DFT results

hexagonal germanium telluride (P-6m2) was studied in PBE, where its volume per atom equals 27.4 Å³/atom. As measured, GeTe (Fm-3m) has a volume of 27.27 Å³/atom (diffraction).